Simulation summary

MnNi4 (Immm) by MACE-MPA-0 (machine-learned potential) → average volume per atom 11.3 A^3/atom
Ca2KRbSb2 (P4mm) by r2SCAN → average volume per atom 40.3 A^3/atom
CHfSeZr (P-6m2) by PET-OMAD-S (machine-learned potential) → average volume per atom 15.7 A^3/atom
AsBa2 (I4/mmm) by r2SCAN → average volume per atom 38.0 A^3/atom [lab value: volume = 38.07 Å³/atom (diffraction)]
B2 MnNi (Pm-3m), [111] axis strained uniaxially by +4.5% by MACE-MPA-0 (machine-learned potential) → average volume per atom 13.0 A^3/atom [lab value: unstrained MnNi (Pm-3m): volume = 13.23 Å³/atom (diffraction)]
HgMgSe2 (Pmn2_1) by SCAN+rVV10 → average volume per atom 25.3 A^3/atom
Al2As3In2Sb (R3m), [1-100] axis strained uniaxially by +1% by PBEsol → average volume per atom 27.0 A^3/atom
AgPdZn2 (P4/mmm) by r2SCAN → average volume per atom 14.7 A^3/atom
GaSb, under an applied pressure of 1.5 GPa by r2SCAN+D3(BJ) → average volume per atom 27.7 A^3/atom
AuCaPtSr (F-43m) by BLYP → average volume per atom 26.0 A^3/atom
Ge5S4Se (I4/mmm) by PBEsol → average volume per atom 19.5 A^3/atom
CdCl6KSb (P312), biaxially strained by -1% in the (0001) plane by SevenNet-0+D3(BJ) (machine-learned potential) → average volume per atom 29.9 A^3/atom
MgLa2Y (P4mm) by SCAN → average volume per atom 32.4 A^3/atom
AlGaInN3 (Pmm2) by r2SCAN → average volume per atom 12.3 A^3/atom
AgAu2Zn (P4/mmm), under an applied pressure of 9 GPa by r2SCAN → average volume per atom 15.6 A^3/atom
AlO4W (C2/m), biaxially strained by -2% in the (001) plane by PET-OMAD-S+D3(BJ) (machine-learned potential) → average volume per atom 9.6 A^3/atom [lab value: unstrained AlO4W (C2/m): volume = 9.78 Å³/atom (diffraction)]
Ge3Pb (R3m) by LDA → average volume per atom 25.5 A^3/atom
GaRh2Ta (I4/mmm) by PET-OMat-S (machine-learned potential) → average volume per atom 15.0 A^3/atom
GeLi2S2Se2Sn (Fmm2) by r2SCAN+SOC → average volume per atom 23.0 A^3/atom
Cu4YZn2 (I4/mmm) by r2SCAN+rVV10 → average volume per atom 14.2 A^3/atom
delafossite CuAlO2 (R-3m), +1% uniaxial strain along [0001] by PET-OMat-S (machine-learned potential) → average volume per atom 10.3 A^3/atom [lab value: unstrained CuAlO2 (R-3m): volume = 10.04 Å³/atom (diffraction)]
AlMo2N4W (P3m1) by r2SCAN+SOC → average volume per atom 11.4 A^3/atom
PbSn2Te3 (P-3m1) by PBEsol → average volume per atom 31.9 A^3/atom
BaSrZnAs2 (Cmc21) by r2SCAN → average volume per atom 28.9 A^3/atom